According to DFT (r2SCAN), NbZrInC (space group P-3m1, #164) has an energy of formation of -0.70 eV/atom.
At the vdW-DF-cx level, Ti4PtNiAl6 (space group Imm2) (remark: doubtful: it includes the strain energy of another functional's geometry) shows an energy of formation of -0.54 eV/atom.
At the hybrid DFT (HSE06) level, CoNiAl (space group P3m1, #156) (remark: doubtful: the cell isn't fully relaxed) shows an energy of formation of -0.11 eV/atom.
At the TM level, Sc2TiN3 (space group Cmcm, #63) (remark: doubtful: it includes the strain energy of another functional's geometry) shows an energy of formation of -1.95 eV/atom.
According to DFT-PBEsol, GaAl3BSb5 (space group R3m, #160) has an energy of formation of 0.10 eV/atom.
According to DFT (r2SCAN), TiW2Al2 (space group P4/mbm, #127) has an energy of formation of -0.09 eV/atom.
At the DFT (r2SCAN) level, TiFe2Cd (space group P4/mmm, #123) (remark: doubtful: it relaxed to a cell whose proportions differ from the given one's by over 8%) shows an energy of formation of 0.14 eV/atom.
According to hybrid DFT (HSE06), LaPdPtGe2 (space group C2, #5) (remark: doubtful: it includes the strain energy of another functional's geometry) has an energy of formation of -1.02 eV/atom.
At the hybrid DFT (HSE06) level, Ag2HgSiOTe3 (space group Cm) shows an energy of formation of -0.44 eV/atom.
According to DFT-PBEsol, Sc3IrCu2Al3 (space group P-62m, #189) has an energy of formation of -0.60 eV/atom.
According to DFT-PBEsol, LaMn2 (space group Fd-3m, #227) (remark: not the ground state) has an energy of formation of 0.29 eV/atom.
According to MS0, AgPtAu6 (space group I4/mmm) has an energy of formation of 0.00 eV/atom.
At the BLYP level, TaWCo3 (space group Cc) (remark: doubtful: it includes the strain energy of another functional's geometry) shows an energy of formation of -0.02 eV/atom.
At the DFT-PBEsol level, Au4B (space group R-3m, #166) shows an energy of formation of 0.27 eV/atom.
At the GAM level, RbTlAu2I4 (space group I222, #23) (remark: doubtful: it includes the strain energy of another functional's geometry) shows an energy of formation of -0.75 eV/atom.
According to DFT (r2SCAN), Au3In3S3Te2Se (space group Cm) (remark: doubtful: this method may have relaxed the cell to another structure than the given one) has an energy of formation of -0.30 eV/atom.
According to DFT (r2SCAN), BaSrPb (space group P4/nmm, #129) has an energy of formation of -0.72 eV/atom.
At the RPA@r2SCAN level, WO2 (space group Fm-3m) (remark: doubtful: it includes the strain energy of another functional's geometry) shows an energy of formation of -1.55 eV/atom. Measurements on WO2 (P21/c) find a formation enthalpy of -589.6 kJ/mol (298 K, Kubaschewski thermochemical tables).
At the hybrid DFT (HSE06) level, HgAl2O4 (space group P-42m, #111) (remark: doubtful: it includes the strain energy of another functional's geometry) shows an energy of formation of -2.22 eV/atom.
According to PBEsol+D3(BJ), PbSiN2 (space group I-42d, #122) has an energy of formation of -0.66 eV/atom.
At the DFT (r2SCAN) level, PtPdV6Si4 (space group Pm, #6) shows an energy of formation of -0.45 eV/atom.
According to PET-MAD-S 1.6 (machine-learned potential), Ag8Cd (space group I4/mmm, #139) has an energy of formation of -0.02 eV/atom.
At the r2SCAN+rVV10 level, Hf4NiPd7Zn4 (space group P-43m, #215) shows an energy of formation of -0.64 eV/atom.
According to SOGGA, Ti2CdI4 (space group C2/m, #12) has an energy of formation of -0.70 eV/atom.
At the SCAN level, WAlGe (space group I4mm, #107) shows an energy of formation of -0.04 eV/atom.
According to DFT-PBEsol, Ba2BiH (space group P4/nmm) has an energy of formation of -0.88 eV/atom.
At the DFT (r2SCAN) level, SrO6Br2 (space group C2/c, #15) shows an energy of formation of -0.77 eV/atom.
According to rev-vdW-DF2, Ag2TeBr6 (space group R-3, #148) (R-3 chemical order, 33% hetero-pairs) has an energy of formation of -0.40 eV/atom.
According to AM05, Sr4SbNBr2 (space group P2_1/m, #11) (remark: doubtful: it includes the strain energy of another functional's geometry) has an energy of formation of -1.48 eV/atom.
At the PET-OMat-S (machine-learned potential) level, MgZrPdAg (space group F-43m, #216) shows an energy of formation of -0.41 eV/atom.
According to PET-OMAD-S (machine-learned potential), Ag2PdSe2 (space group Immm, #71) has an energy of formation of -0.08 eV/atom.
According to DFT (LDA), Ag2HgSnSe2Te2 (space group C2, #5) (remark: doubtful: it includes the strain energy of another functional's geometry) has an energy of formation of -0.11 eV/atom.